DFT results

YHg3 (space group P63/mmc)
functional: DFT-PBE
average volume per atom: 24.1 Å3/atom
observed: volume 22.56 Å³/atom (diffraction)

hexagonal BaTiS3 (space group P63/mmc)
functional: hybrid DFT (HSE06)
computed Eg: 0.14 eV
observed: band gap 0.27 eV (lowest infrared absorption edge)

Zn2TeS (space group P-4m2)
functional: a fit to the RPA's screening (on r²SCAN's bands)
reciprocal screening length: 1.23 Å⁻¹

Tl2InBr3 (space group Amm2)
functional: r²SCAN+rVV10
ρ: 6.54 g cm⁻³
atomization energy per atom: 2.84 eV atom⁻¹

Ag4NiO2F (space group R-3m)
functional: DFT (r2SCAN)
formation enthalpy: -0.69 eV atom⁻¹

FeCrO4 (space group I41md)
functional: r²SCAN+U
average volume per atom: 9.7 Å3/atom

MgBe2H6 (space group C2)
functional: an optimally tuned hybrid (PBE-based)
offset of the lowest direct gap above the band gap, calculated with the optimally tuned hybrid: 0.42 eV
tuned short-range Hartree–Fock exchange fraction: 49.2 %
spread of the Wannier function used for tuning: 1.10 Å²

LiIrH8 (space group I-4)
functional: DFT (r2SCAN)
magnetization M: 0.00 μB/atom

Li2ReI6 (space group P-62m)
functional: r²SCAN+rVV10
magnetization M: 0.33 μB/atom

NaAg3Bi2O6 (space group P-6c2)
functional: DD-r²SCANH with spin-orbit coupling
DD-r²SCANH Eg(min. direct) − Eg(fundamental): 0.03 eV

Be2B2O5 (space group Imm2)
functional: DFT (r2SCAN)
ρ: 3.13 g cm⁻³
atomization energy per atom: 6.44 eV atom⁻¹

FeTi2O5 (space group Cmcm)
functional: DFT-PBE
average volume per atom: 11.7 Å3/atom
observed: volume 11.62 Å³/atom (diffraction)

Co2FeO4 spinel
functional: DFT (r2SCAN)
largest site-resolved magnetic moment: 3.51 Bohr magnetons
saturation magnetisation μ_0M_s: 0.00 T
absolute DOS spin polarization at EF: 100 %
E(lowest non-FM order) − E(FM): -70 meV per magnetic atom
observed: saturation moment per atom 0.14 μB (spinel, 0 K)

RaAl2Se4 (space group I422)
functional: DD-RSH-CAM with spin-orbit coupling
computed Eg^dir − Eg (DD-RSH-CAM): 0.00 eV

Mo6OsAs (space group Pm-3)
functional: DFT-PBE
magnetization M: 0.00 μB/atom

Al2Se3 (space group Pna21)
functional: HSEsol
formation enthalpy: -0.98 eV atom⁻¹
observed: Al2Se3 (hexagonal): formation enthalpy -567 kJ/mol, or -1.18 eV/atom (298.15 K)